Task: estimate the r2SCAN result for an ultrathin sheet of Ga2 In1 Se2 Te1 (uniaxial ΔL/L$_0$ = +1% along the in-plane direction orthogonal to a shortest lattice vector) (remark: doubtful).
Answer: E$_{vac}$ − E$_{VBM}$ 5.5 eV

Task: estimate the PBEsol result for W2Mo in Cmcm (+2.4% biaxial strain in the (001) plane, other dimensions held).
Answer: density of states within about 0.2 eV of the Fermi energy 0.522 states/eV per atom, strain energy 37.47 meV/atom and avg. in-plane stress (+ = tension) 15.06 GPa

Q: What does PET-OMat-S (machine-learned potential) give for tetragonal Fe4 Mn1 Ni1 Pd2 in P4/mmm, no. 123?
A: The lowest optical phonon frequency at Γ (imaginary shown as negative) is 70.54 cm-1.

Q: What does BEEF-vdW give for cubic Cs2 La1 O6 Ru1 in Fm-3m, no. 225?
A: The lowest optical phonon frequency at Γ (imaginary shown as negative) is 92.89 cm-1.

Task: estimate the LDA result for trigonal C3 N3 Ta4 V2 in P3m1, no. 156.
Answer: E$_f$ -0.9 eV atom⁻¹

Q: What does LDA give for monoclinic Al1 Ga1 In2 N5 Sc1 in Cm, no. 8?
A: The E$_f$ is -0.9 eV atom⁻¹.

Q: What does r2SCAN give for monoclinic F11 Na1 Ni1 Ti2 in C2/m, no. 12?
A: The highest spin magnetic moment among all atomic sites is 1.780 μ_B.

Q: What does r2SCAN give for Cd2AuGaSe4 in I-42m?
A: The volume is 27 Å³/atom.

Q: What does HSE06 give for tetragonal Al1 Co1 Fe1 in I4mm, no. 107?
A: The density of states within about 0.2 eV of the Fermi energy is 0.356 states/eV per atom, the electron spin polarization in an energy window around E$_F$ is -37.17 % and the highest spin magnetic moment among all atomic sites is 2.958 μ_B.

Task: estimate the HSE06 result for rhombohedral double perovskite Ba$_2$BiSbO$_6$ (+1% (0001) biaxial strain, out-of-plane dimension fixed).
Answer: energy at which optical absorption first reaches 10 per micrometre 3.922 eV, reflectance at 589 nm 13.34 %, optical constant n at 589 nm 2.151, extinction coefficient k at 589 nm 0.000, optical constant n at 193 nm 1.933 and extinction coefficient k at 193 nm 0.828

When Al1 Bi1 Cl6 (P21/c) is measured, the volume is 29.79 Å³/atom (diffraction).
Task: estimate the PBEsol result for rhombohedral Al1 Bi1 Cl6 in R-3, no. 148.
Answer: volume 24 Å³/atom

Q: What does r²SCAN+rVV10 give for Ge2BiSe3 in C2/m?
A: The calculated density is 5.787 g/cc, the average distance from each atom to its closest neighbor is 2.547 Å, the unit cell dimension a is 11.27 Å, the lattice parameter b is 9.833 Å, the unit cell dimension c is 7.777 Å and the lattice angle β of the conventional cell is 128.0 °.